Computed values

Task: estimate the r2SCAN+rVV10 result for the (010) surface of Cs2CoBr4 (Pnma).
Answer: E$_{surf}$ 0.20 J/m^2

Task: estimate the r2SCAN+rVV10 result for Cr1 O5 Ru1 (P4/n, No. 85).
Answer: E$_{form}$ -1.49 eV/atom

Q: What does r2SCAN give for TiFeP (titanium iron phosphide) (Pnma, no. 62)?
A: The volume is 12.6 Å³/atom.

Task: estimate the r2SCAN result for the V-Zn compound V$_3$Zn (Pm$\bar{3}$n, no. 223).
Answer: E$_{form}$ -0.02 eV/atom

Task: estimate the r2SCAN result for Cu6ZnSn (P21/m).
Answer: crystallographic density D$_x$ 9.06 g/cm³, energy relative to competing phases 33 meV per atom, E$_{coh}$ 3.52 eV/atom and D(E$_F$) 0.29 per eV per atom

Task: estimate the r2SCAN result for rhombohedral NaN$_3$.
Answer: E$_{form}$ -0.13 eV/atom
In the lab, it shows a formation enthalpy of 21.7 kJ/mol (298.15 K).

Task: estimate the r2SCAN+rVV10 result for Co$_2$RuSb$_4$ (cobalt ruthenium antimonide) (P2$_1$/c, no. 14).
Answer: crystallographic density D$_x$ 8.90 g/cm³, energy relative to competing phases 80 meV per atom, E$_{coh}$ 4.08 eV/atom and D(E$_F$) 0.43 per eV per atom

Task: estimate the r2SCAN result for Hf$_6$Zr$_2$C (hafnium zirconium carbide) (P2$_1$/m, no. 11).
Answer: volume 20.6 Å³/atom

Q: What does r2SCAN give for NiZn2Al (Cmcm)?
A: The volume is 13.1 Å³/atom.

Q: What does r2SCAN+U+rVV10 give for Ga3TiO6 (C2/m)?
A: The crystallographic density D$_x$ is 4.72 g/cm³ and the energy relative to competing phases is 23 meV per atom.

Q: What does r2SCAN give for Al2 As5 Ba2 Fe2 Li4 P1 (Pmm2, no. 25)?
A: The volume is 20.1 Å³/atom.

Q: What does r2SCAN give for the Y-Ag-In compound Y$_2$AgIn$_2$ (C2/m, no. 12)?
A: The E$_{form}$ is -0.53 eV/atom.

Q: What does the RPA on the bulk modulus (on r2SCAN's orbitals) give for the Ir-Cu-Zn compound IrCuZn$_3$ (Cmmm, no. 65)?
A: The B$_0$ (RPA) is 148 GPa.

Task: estimate the G₀W₀@HSE06 result for As2 Si3 (P6$_3$/mmc, no. 194) (start: HSE06).
Answer: smallest direct quasiparticle gap from G0W0 on top of HSE06 2.12 eV and G0W0 offset of the lowest direct gap above the band gap (HSE06 starting point) 0.00 eV

Q: What does DD-RSH-CAM with spin-orbit coupling give for MgAl$_2$Se$_4$ (magnesium aluminum selenide) (R$\bar{3}$m, no. 166)?
A: The calculated DD-RSH-CAM direct–fundamental gap difference E$_g$,dir − E$_g$ is 0.00 eV.

Task: estimate the optB86b-vdW result for Nb1 S3 Sb1 (Pnma, no. 62).
Answer: volume 20.9 Å³/atom

Q: What does r2SCAN give for the V-Rh-Ga compound VRhGa$_2$ (P4/mmm, no. 123)?
A: The maximum magnetic moment on an individual atom is 1.16 μB, the magnetic polarization J is 0.00 T, the modulus of the electron spin polarization P(E$_F$) is 0.00 % and the energy gain of the FM state over the most stable alternative spin configuration is -10 meV per magnetic atom.

Task: estimate the r2SCAN+rVV10 result for ScGaHfO5 (Pnma).
Answer: net spin moment 0.00 Bohr magnetons per atom

Q: What does r2SCAN+rVV10 give for Al2 Ge1 Sb2 (Imm2, no. 44)?
A: The E$_{form}$ is -0.14 eV/atom.

Task: estimate the r2SCAN result for Ag1 Na1 O2 Xe1 (I4$_1$/amd, no. 141).
Answer: E$_{form}$ -0.53 eV/atom

Task: estimate the r2SCAN+U result for Ca1 O6 P2 Ti1 (P$\bar{1}$, no. 2).
Answer: volume 13.2 Å³/atom

Task: estimate the r2SCAN+rVV10 result for GeSiN2S (C2).
Answer: crystallographic density D$_x$ 3.60 g/cm³ and E$_{coh}$ 5.00 eV/atom

Q: What does r2SCAN give for ZnSiN2 (P41212)?
A: The net spin moment is 0.00 Bohr magnetons per atom.

Task: estimate the r2SCAN result for K5 N3 Si1 (P$\bar{1}$, no. 2).
Answer: calculated E$_g$ 0.00 eV

Q: What does r2SCAN give for MoCuSi2 (C2/m)?
A: The net spin moment is 0.00 Bohr magnetons per atom.

Task: estimate the r2SCAN result for the Mn-Co-Al compound MnCo$_4$Al$_3$ (Pmmm, no. 47).
Answer: crystallographic density D$_x$ 6.71 g/cm³, energy relative to competing phases 20 meV per atom, E$_{coh}$ 4.54 eV/atom and D(E$_F$) 0.33 per eV per atom

Task: estimate the r2SCAN result for FeSi (C2/m).
Answer: E$_{form}$ -0.16 eV/atom
In experiments on FeSi (P213), the formation enthalpy is -78.5 kJ/mol (at 298 K, by metal solution calorimetry).

Q: What does HSE06, with r2SCAN's spin-orbit correction give for CdZnTe$_2$ (cadmium zinc telluride) (I$\bar{4}$2d, no. 122) (light: sun, lifetime: 1, gap: HSE06, bands: semilocal)?
A: The calculated bandgap of the PV cell absorber is 1.62 eV.

Q: What does r2SCAN give for Ta$_2$VN$_5$ (tantalum vanadium nitride) (P2$_1$/c, no. 14)?
A: The volume is 12.2 Å³/atom.

Q: What does r2SCAN give for Ba1 Co1 Ga2 Mn1 P1 (P4/nmm, no. 129)?
A: The E$_{form}$ is -0.53 eV/atom.

Q: What does r2SCAN give for Sr$_2$Ga$_2$Ta$_2$O$_9$ (strontium gallium tantalum oxide) (P$\bar{3}$m1, no. 164)?
A: The crystallographic density D$_x$ is 7.27 g/cm³, the energy relative to competing phases is 121 meV per atom and the E$_{coh}$ is 6.15 eV/atom.

Task: estimate the r2SCAN result for Ca$_2$PtP$_4$ (calcium platinum phosphide) (P2$_1$/c, no. 14).
Answer: volume 20.4 Å³/atom